Computed values

- Mg₂SnGeO₆ in R3, No. 146, biaxially strained by -0.5% in the (0001) plane: rigid-ion Morse (force field) cell volume per atom 10.6 A^3/atom
- AlN in Fm3̄m, No. 225: r²SCAN+rVV10 cell volume per atom 8.2 A^3/atom [experiment: AlN (P63mc): volume = 10.43 Å³/atom (diffraction)]
- Ta₂O₅ in C2/m, No. 12: SevenNet-l3i5 (machine-learned potential) cell volume per atom 13.8 A^3/atom [experiment: Ta2O5 (Pmmm): volume = 12.73 Å³/atom (diffraction)]
- MgCdSTe in R3m: CHGNet 0.3.0 (machine-learned potential) cell volume per atom 29.2 A^3/atom
- In2Ga3AlN6 in P3m1: PBEsol cell volume per atom 10.3 A^3/atom
- ordered Mg₀.₅Zn₀.₅O in Pmn2₁, No. 31, -1.5% strain applied along the [001] axis: PBE cell volume per atom 12.2 A^3/atom
- Hf₂Al₃C₄ in P6₃/mmc, No. 194: PBEsol cell volume per atom 11.6 A^3/atom
- FeB-type TiSi in Pnma, +2% uniaxial strain along [001]: PBE cell volume per atom 15.1 A^3/atom
- Os₂CdZn₄Ga in R3̄m, No. 166, 16 GPa: PBE cell volume per atom 13.7 A^3/atom
- Ru₇Pt₃ in Amm2, No. 38: PBEsol cell volume per atom 13.8 A^3/atom
- HfTiZr₂O₈ in P4̄2m, No. 111: PBE cell volume per atom 11.0 A^3/atom
- W3Ag in P2/m, -1% uniaxial strain along [010]: PET-OMat-S (machine-learned potential) cell volume per atom 16.4 A^3/atom
- Mg3ZnO4 in P4/mmm: PBE cell volume per atom 9.7 A^3/atom
- Ni₃Fe in R3̄m, No. 166, +1% strain applied along the [112̄0] axis: PBEsol cell volume per atom 10.6 A^3/atom [experiment: unstrained Ni3Fe (Pm-3m): volume = 11.14 Å³/atom (diffraction)]
- GdHf₂Ge₂ in I4/mmm, No. 139: PBE cell volume per atom 21.9 A^3/atom
- LuScO₃ in R3m, No. 160: MACE-MPA-0 (machine-learned potential) cell volume per atom 13.3 A^3/atom
- WP2 in Cmc21: PET-MAD-S 1.6 (machine-learned potential) cell volume per atom 14.8 A^3/atom [experiment: volume = 14.64 Å³/atom (diffraction)]
- GaAlN2 in P3m1: PET-OMat-S (machine-learned potential) cell volume per atom 11.2 A^3/atom
- KTaO₃ in Cmcm, No. 63: MACE-MPA-0 (machine-learned potential) cell volume per atom 20.5 A^3/atom [experiment: KTaO3 (Pm-3m): volume = 12.69 Å³/atom (298 K, diffraction)]
- rock-salt BaS in Fm-3m: WC cell volume per atom 32.0 A^3/atom [experiment: volume = 32.58 Å³/atom (diffraction)]
- tuite (Ca₃P₂O₈): PBEsol cell volume per atom 11.3 A^3/atom [experiment: volume = 11.42 Å³/atom (diffraction)]
- AlB₃Sb₄ in P6̄m2, No. 187: PET-OMat-S+D3(BJ) (machine-learned potential) (remark: doubtful: it relaxed to a cell whose proportions differ from the given one's by over 8%) cell volume per atom 20.2 A^3/atom
- Mo: PBEsol cell volume per atom 15.3 A^3/atom [experiment: volume = 15.59 Å³/atom (diffraction)]
- CsCr₂O₆ in Fd3̄m, No. 227: PBE cell volume per atom 13.3 A^3/atom